Computed values

δ-HAlO₂ (space group Pmn2₁) was studied in r²SCAN+rVV10, where its atomic volume equals 7.0 Å³/atom. As measured, HAlO2 (Pmn21) has a volume of 7.05 Å³/atom (diffraction).

ordered Ga₀.₅Al₀.₅P (space group P3m1) (ε_biax = +2% in the (0001) plane) was studied in GGA-PBEsol, where its atomic volume equals 20.9 Å³/atom.